Calculated properties

* ordered Zr<sub>0.25</sub>Ti<sub>0.25</sub>Hf<sub>0.5</sub>O<sub>2</sub> (space group Immm): DFT-r2SCAN Hill shear modulus 107.5 GPa, E<sub>Hill</sub> 278.7 GPa, ν (Hill average) 0.296, polycrystalline longitudinal elastic wave velocity v<sub>l</sub> 7.183 km/s, S-wave velocity of the polycrystalline material 3.870 km/s
* Ti<sub>2</sub>WIn (space group P4/mmm): DFT-PBEsol E<sub>form</sub> -0.21 eV per atom
* germanium(IV) selenide (space group C222<sub>1</sub>), same cell size and shape as SiSe<sub>2</sub>: DFT-HSE06 computed min. direct gap 2.254 eV; vs experiment: unstrained GeSe2 (P21/c): band gap = 2.5 eV (crystalline)
* M'-LuTaO4 (space group P2/c): DFT-r2SCAN mean atomic volume 11.9 Å^3/atom; vs experiment: volume = 11.92 Å³/atom (diffraction)
* Cs<sub>2</sub>CaI<sub>4</sub> (space group I4/mmm), +1.6% equibiaxial strain in (001): PET-MAD-S 1.6 (machine-learned potential) mean atomic volume 53.1 Å^3/atom
* ordered In<sub>0.75</sub>Ga<sub>0.25</sub>BiS (space group P1): r2SCAN+D3(BJ) E<sub>form</sub> -0.47 eV per atom
* AgAsO<sub>3</sub> (space group C2/m): GW (G0W0 from HSE06) computed min. direct gap 2.600 eV
* Rh2Ni4In2BC (space group I4/mmm): SOGGA11 density of states within about 0.2 eV of the Fermi energy 0.722 states/eV per atom
* NbPtAl (space group F-43m): HSE12 computed band gap 0.91 eV
* MoAl<sub>3</sub> (space group P6<sub>3</sub>/mmc): DFT-HSE06 frequency of the lowest Γ-point optical mode (negative values denote imaginary frequencies) -219.1 cm^-1
* LiTiRuSb (space group F-43m): DFT (LDA) frequency of the lowest Γ-point optical mode (negative values denote imaginary frequencies) 201.7 cm^-1
* AgCoIn2Bi2 (space group F222): PET-OMat-S (machine-learned potential) frequency of the lowest Γ-point optical mode (negative values denote imaginary frequencies) 24.62 cm^-1
* Zn2HgBeS4 (space group R3m), ε_[1-100] = +1.5%, uniaxial: PET-OMAD-S+D3(BJ) (machine-learned potential) mean atomic volume 18.8 Å^3/atom
* Bi4SSe5 (space group C2/m): PET-MAD-S 1.6 (machine-learned potential) mean atomic volume 30.3 Å^3/atom
* MgZn<sub>2</sub>O<sub>3</sub> (space group P3m1), +4.5% equibiaxial strain in (0001): DFT-r2SCAN a 3.373 Å, unit-cell edge length c 7.611 Å, mass per unit volume 4.497 g/cm^3, average distance from each atom to its closest neighbor 1.987 Å, shortest O–X distance (X in the first shell) 1.983 Å, largest O–ligand distance in the first coordination shell 2.029 Å
* ScNbS4 (space group P2/c): optB88-vdW (remark: doubtful: it includes the strain energy of another functional's geometry) E<sub>form</sub> -1.40 eV per atom
* AuCuHgGeS4 (space group I-4): HISS+SOC mean atomic volume 21.0 Å^3/atom
* HfPdAgGa (space group F-43m): vdW-DF2 frequency of the lowest Γ-point optical mode (negative values denote imaginary frequencies) 91.38 cm^-1
* MgCd2Hg2Se5 (space group Imm2): DFT-r2SCAN computed band gap 0.54 eV
* Al<sub>2</sub>CrN<sub>3</sub> (space group C2/m): PBEsol+DMFT computed band gap 0.83 eV
* ordered Sr<sub>0.5</sub>Ca<sub>0.5</sub>YAu<sub>2</sub>Zn<sub>2</sub> (space group C2/m), -1.2% equibiaxial strain in (001): DFT-HSE06 strain energy E<sub>s</sub> 1.929 meV/atom, average in-plane stress (tensile positive) -1.105 GPa
* In2SnTe5 (space group P1): DFT-PBEsol ω<sub>max</sub>(Γ) of the simulation cell 178.4 cm^-1
* CuBS2 (space group I-42d), +2.25% biaxial strain in the (100) plane: DFT-PBEsol strain energy E<sub>s</sub> 7.814 meV/atom, average in-plane stress (tensile positive) 3.984 GPa
* ordered NaCd<sub>0.5</sub>Zn<sub>1.5</sub>Al<sub>0.5</sub>Ga<sub>0.5</sub>S<sub>4</sub> (space group P1): DFT-HSE06 mean atomic volume 22.3 Å^3/atom
* BaZn<sub>2</sub>GaSn (space group I4mm): DFT-PBEsol mean atomic volume 23.0 Å^3/atom
* ordered La<sub>2</sub>Se<sub>2.5</sub>S<sub>0.5</sub> (space group P-1): DFT-r2SCAN mean atomic volume 34.1 Å^3/atom
* BaAl<sub>3</sub>Si (space group I4mm): TM mean atomic volume 21.6 Å^3/atom
* Co<sub>3</sub>In<sub>2</sub>B<sub>2</sub> (space group Cmmm): HSEsol mean atomic volume 11.7 Å^3/atom
* CaGeO3 perovskite (space group Pnma), -2.25% biaxial strain in the (100) plane, other dimensions held: r2SCAN+D3(BJ) strain energy E<sub>s</sub> 17.19 meV/atom, average in-plane stress (tensile positive) -12.60 GPa
* TiRu<sub>2</sub>CN<sub>2</sub> (space group Cm): rev-vdW-DF2 (remark: doubtful: it includes the strain energy of another functional's geometry) E<sub>form</sub> -0.24 eV per atom
* ordered K<sub>0.5</sub>Rb<sub>1.5</sub>LiBi (space group Pm): HISS incompressibility 13 GPa
* Pb<sub>3</sub>Sn<sub>2</sub>Se<sub>2</sub>Te<sub>3</sub> (space group R3m): DFT-PBEsol frequency of the lowest Γ-point optical mode (negative values denote imaginary frequencies) 34.14 cm^-1, directionally averaged lattice thermal conductivity κ<sub>L</sub> at 300 K 1.147 W/mK, phonon thermal conductivity perpendicular to the c-axis at 300 K 1.157 W/mK, lattice thermal conductivity κ<sub>L</sub> along c at 300 K 1.126 W/mK, average lattice thermal conductivity of the isotopically pure crystal at 300 K 1.149 W/mK; vs experiment: Pb0.6Sn0.4Te0.6Se0.4 (alloy, Fm-3m): thermal conductivity = 0.46 W/(m K) (295 K, less the electrons' part)